Calculated properties

TiPtIr₂Si₄ (Pm), at 10 GPa; revPBE; atomic volume: 15 Å³ per atom
CdHgSeTe (Pmm2); DFT (LDA); atomic volume: 30 Å³ per atom
AlBN₂ (P6̄m2); r2SCAN+rVV10; atomic volume: 11 Å³ per atom
W₂MoNbSe₈ (P3m1), at 4 GPa; GFN1-xTB (tight binding); atomic volume: 18 Å³ per atom
hafnium(IV) telluride (P3̄m1), uniaxial strain ε = -4.5% along [11̄00]; r2SCAN+rVV10; atomic volume: 30 Å³ per atom
Ta₂Nb₂MoC₅ (R3̄m), biaxial ε_∥ = +1%, (0001) plane; PET-MAD-S 1.6 (machine-learned potential); atomic volume: 11 Å³ per atom
Sr4Nb2O9 (P-3m1); DFT-PBE; atomic volume: 16 Å³ per atom
FePtNi2 (P2/m); SevenNet-0 (machine-learned potential); atomic volume: 12 Å³ per atom
fcc calcium metal (Fm3̄m), at 1 GPa; DFT-PBEsol; atomic volume: 39 Å³ per atom; vs observed: Ca (Fm-3m) at ambient pressure: volume 43.63 Å³/atom (299 K, diffraction)
ordered Sn₀.₁₂₅Si₀.₃₇₅Ge₀.₅ (P3m1); PET-MAD-S 1.6 (machine-learned potential); atomic volume: 23 Å³ per atom
indium sesquioxide (P6/mmm); DFT-PBE; atomic volume: 17 Å³ per atom; vs observed: In2O3 (R-3c): volume 12.61 Å³/atom (diffraction)
Ba₂ZrHfO₆ (P4/mmm); SevenNet-l3i5 (machine-learned potential); atomic volume: 15 Å³ per atom
Ge5Si7 (Cm); MACE-MPA-0 (machine-learned potential); atomic volume: 22 Å³ per atom
O2-lithium cobaltate (P6₃mc), biaxial ε_∥ = -1.5%, (0001) plane; DFT-PBEsol; atomic volume: 8 Å³ per atom; vs observed: unstrained LiCoO2 (R-3m): volume 8.06 Å³/atom (diffraction)
Cd2SeTe (P3m1), +3% biaxial strain in the (0001) plane; DFT-PBEsol; atomic volume: 32 Å³ per atom
ZrHfSiO6 (P2); DFT-PBEsol; atomic volume: 21 Å³ per atom